- AgYTe₂(100) surface [No. 113], thickness t = 10.4 Å: r2SCAN EA 4.61 eV
- zincblende CdTe(110) surface [No. 216], thickness t = 11.7 Å: PET-OMAD-S+D3(BJ) (machine-learned potential) surface energy γ 0.48 J/m²
- wurtzite SnC [P63mc]: SevenNet-l3i5 (machine-learned potential) average volume per atom 16.2 Å³/atom
- zincblende InSb: PBEsol unit cell dimension a 6.513 angstrom, calculated density 5.689 g/cm3, average nearest-neighbor distance 2.820 angstrom, minimum interatomic distance 2.820 angstrom; vs measured: a = 6.479 Å (298 K), density 5.77 g/cm³ (300 K)
- Ta₂ScYO₈ [No. 3]: mBJ (remark: doubtful) average electron effective mass 2.34 m₀
- MoTa₅C₆(100) surface [No. 12], thickness t = 9.4 Å: PBEsol surface energy γ 3.48 J/m²
- HfTiCN [No. 160]: PBE (remark: doubtful: it includes the strain energy of another functional's geometry) E_form -1.46 eV per atom
- BiK₂SbTe₄(010) surface [No. 12], thickness t = 11.2 Å: PBEsol average nearest-neighbor distance 3.103 angstrom, slab thickness between the outermost nuclei 9.413 angstrom, minimum interatomic distance 2.857 angstrom
- GaIn₃Se₃S [No. 6], two-dimensional crystal, 1L: PBE+D3(BJ) valence band maximum below the vacuum level 6.02 eV
- stage-2 lithiated graphite (LiC₁₂), two-dimensional crystal, 1L: r2SCAN theoretical bandgap energy 0.00 eV; vs measured: bulk LiC12 (P6/mmm): band gap 0 eV (a metal, no gap)
- fluorite-type SrCl₂(110) surface, thickness t = 22.0 Å: LDA valence band maximum below the vacuum level 6.37 eV
- MnFe [No. 221]: PBEsol unit cell dimension a 2.783 angstrom
- Zn₂SeO [No. 65]: RPBE (remark: doubtful: it includes the strain energy of another functional's geometry) E_form -0.89 eV per atom
- AlGa₂Sb₃(100) surface [No. 44], thickness t = 6.5 Å: TPSS EA 4.62 eV
- Al₂AgCo(110) surface [No. 123], thickness t = 8.1 Å: PBEsol density of electronic states g(E) within roughly 0.2 eV on either side of the Fermi level 0.494 states/eV per atom, largest local magnetic moment (spin contribution) 0.069 Bohr magnetons
- AlInO₃(100) surface [No. 12], thickness t = 12.6 Å: WC theoretical bandgap energy 2.47 eV
- Al₂Pt [No. 140]: r2SCAN E_form -0.71 eV per atom; vs measured: Al2Pt (Fm-3m): formation enthalpy -252 kJ/mol (quoted from the de Boer and Pretorius compilations)
- Si₄H, two-dimensional crystal: PBEsol valence band maximum below the vacuum level 4.50 eV
- tetragonal GeS₂ [No. 122], Liᵢ⁰, in the germanium-rich limit, using a cell of 30 atoms: PBEsol energy of formation -0.79 eV
- Cr₂MoSi₆ [No. 21], Ta_Mo, on 1 of 4 sublattice sites: mBJ (remark: doubtful: the moment doesn't fit the electron count, so bands are partly filled on this k-mesh) net spin magnetisation per cell 0.710 Bohr magnetons, largest local magnetic moment (spin contribution) 0.137 Bohr magnetons
- Al₁₀MoW [No. 149], V_Al⁰ (site 5 of 5), cell size N_atoms = 36: PBEsol density of electronic states g(E) within roughly 0.4 eV on either side of the Fermi level 0.283 states/eV per atom
- AlTa(112̄0) surface [No. 166], thickness t = 4.4 Å: PBE average nearest-neighbor distance 2.747 angstrom, slab thickness between the outermost nuclei 2.857 angstrom, minimum interatomic distance 2.563 angstrom
- Al₃Ga₂In₃N₈ [No. 156]: r2SCAN unit cell dimension a 3.283 angstrom, unit cell dimension c 21.52 angstrom
- SnSi₃CGe₃ [No. 25], Ga_Sn, on 1 of 4 sublattice sites: LDA density of electronic states g(E) within roughly 0.4 eV on either side of the Fermi level 0.151 states/eV per atom
- Sn₂CuAu(112̄0) surface [No. 149], thickness t = 7.3 Å: PBEsol surface energy γ 0.84 J/m²
- Cd₄S₂TeSe [No. 121]: PET-OMat-S+D3(BJ) (machine-learned potential) isotropic shear modulus μ (Hill approximation) 13.67 GPa, aggregate Young's modulus Y (VRH) 37.67 GPa, largest normal-mode wavenumber at the simulation cell's Brillouin-zone center 267.6 cm^-1, ΔE_mix vs. P4̄m2 Cd₂SSe and P4̄m2 Cd₂STe 1.194 meV atom⁻¹, Poisson's ratio νH in the Hill approximation 0.378, polycrystalline longitudinal elastic wave velocity vl 3.630 km/s
- Al₂GaInO₆ [No. 146], V_Al⁰ (site 2 of 2), vs. pure elements, 40 atoms/cell: MACE-MPA-0 (machine-learned potential) energy of formation 11.03 eV
- hcp Sc(0001) surface, thickness t = 10.3 Å: PBE surface energy γ 1.27 J/m²
- Mg4Ag5Cd [P4/mmm], (110) surface, 7.1 Å film: PBE density of electronic states g(E) within roughly 0.2 eV on either side of the Fermi level 0.365 states/eV per atom
- NiPdSi₂ [No. 99]: PET-OMat-S (machine-learned potential) E_form -0.43 eV per atom
- Ni₂GeSi [No. 31]: PBE average volume per atom 13.0 Å³/atom
- 4H-Ge, V_Ge⁰ (site 1 of 2), vs. pure elements, 32 atoms/cell: PET-MAD-S 1.6 (machine-learned potential) energy of formation 2.48 eV